Simulation summary

[PET-OMAD-S (machine-learned potential)] W6PtAl in Pm-3: average volume per atom = 15.3 A^3/atom
[PBE+U] Li2TlVO4 in P2/c: unit-cell edge length a = 5.227 angstrom, cell length b = 6.640 angstrom, lattice constant c = 5.383 angstrom, β (conventional cell) = 107.8 °
[PBE] rock-salt PbTe in Fm-3m, +2.4% uniaxial deformation along [001], cell otherwise fixed (remark: without LO-TO splitting): highest optical phonon frequency at Γ = 37 cm^-1 [lab value: unstrained PbTe (rocksalt, Fm-3m): highest zone-centre phonon 25.81 cm⁻¹ (single crystal, 100 K, inelastic neutron scattering)]
[PBEsol] monoclinic LaTaO4, uniaxial strain ∥ [100]: -0.75%: maximum distance from O to its first-shell neighbors = 2.040 angstrom, average strain perpendicular to the loading direction = 0.150 %
[PBEsol] Ge2ZrSnO6 in I4mm: average volume per atom = 13.5 A^3/atom
[r2SCAN] BaInCrO4 in P-6: largest on-site spin moment = 2.920 Bohr magnetons
[LDA] YScAlN3 in Imm2 (remark: doubtful: it includes the strain energy of another functional's geometry): ΔE_f = -1.79 eV per atom
[GFN1-xTB (tight binding)] NbWS3Se in C2/m, (100) plane strained biaxially by +0.75% (remark: doubtful: the cells may differ in a second way, such as a distortion that only some of them made, so their differences needn't come from the stated change): N(E) within ~0.4 eV of E_F = 0.554 states/eV per atom, strain energy E_s = 0.577 meV per atom
[PBE] Sc2Sb2S3Te2Se, sheet (remark: doubtful): electron affinity χ = 3.73 eV
[WC] Fe3Si in Fm-3m: magnetic moment = 1.21 Bohr magnetons per atom [lab value: saturation moment per atom 1.15 μB (D0_3, polycrystal, 300 K, MPMS magnetometry)]
[rSCAN] AuCrTe2 in P-3m1: magnetic moment = 0.81 Bohr magnetons per atom
[PET-MAD-S 1.6+D3(BJ) (machine-learned potential)] Zn2PI in R3m, at 1 GPa: average volume per atom = 24.4 A^3/atom
[PBEsol] ZrCo3B2 in P6/mmm, uniaxial strain ∥ [11-20]: -1%: calculated electronic band gap = 0.00 eV
[LDA] Ba2ZrTiO6 in Amm2, +1% uniaxial strain along [100], other dimensions held: calculated minimum direct band gap = 3.014 eV
[GFN1-xTB (tight binding)] CoNi3Si8 in Pm-3m, (001) plane strained biaxially by +1.5%: average volume per atom = 14.6 A^3/atom
[PBE] Y4Cr6Pt7 in R-3m: largest on-site spin moment = 3.160 Bohr magnetons
[r2SCAN+D3(BJ)-ATM] Ca3Cu2O4Cl2 in I4/mmm, +2.4% uniaxial deformation along [001], cell otherwise fixed: N(E) within ~0.4 eV of E_F = 0.137 states/eV per atom
[PET-OMat-S (machine-learned potential)] MnPd2Ni in Pmm2 (remark: without LO-TO splitting): highest optical phonon frequency at Γ = 221 cm^-1
[PBE] artroeite (H2PbAlO2F3), (001) plane strained biaxially by -1.2%: maximum distance from O to its first-shell neighbors = 0.984 angstrom, strain along the (001) plane normal = 0.821 %
[PBE+D3(BJ)] Ti4S7Se in Pm: N(E) within ~0.4 eV of E_F = 0.235 states/eV per atom
[GW (G0W0@PBE)] Al3PAsSb in Imm2: calculated minimum direct band gap = 1.901 eV
[LDA] MgZnO2 in R-3m: total energy with respect to the R3m structure = -38.63 meV per atom
[PBE] W3S5Se, free-standing 2D crystal, +2.25% uniaxial strain along the shortest lattice vector, other dimensions fixed (remark: doubtful): IP = 5.39 eV
[MACE-MPA-0 (machine-learned potential)] YLuO3 in R-3c (remark: without LO-TO splitting): highest optical phonon frequency at Γ = 634 cm^-1